Simulation summary

crystal & symmetry & theory & static dielectric constant & experiment \\
\hline
MnCrAsO6 & P4_2nm, #102 & r2SCAN+U and HSE06 & 14.5 & - \\
chalcopyrite CuAlS2 & I-42d & r2SCAN & 7.9 & static permittivity 7.78 (average over crystal directions) \\
SrAu2GeSe2S2 & C2, #5 & r2SCAN and r2SCAN+rVV10 & 15.2 & - \\
mullite-type Bi2Al4O9 & - & r2SCAN & 12.7 & - \\
barium lutetium oxide Ba2Lu2O5 & Ima2, #46 & r2SCAN & 15.7 & - \\
AgMg2AlSe4 & I-42m & r2SCAN and r2SCAN+rVV10 & 7.3 & - \\
LaAsS3 & Pna21 & r2SCAN & 19.7 & - \\
KNaC2 & Pnma & r2SCAN & 6.6 & - \\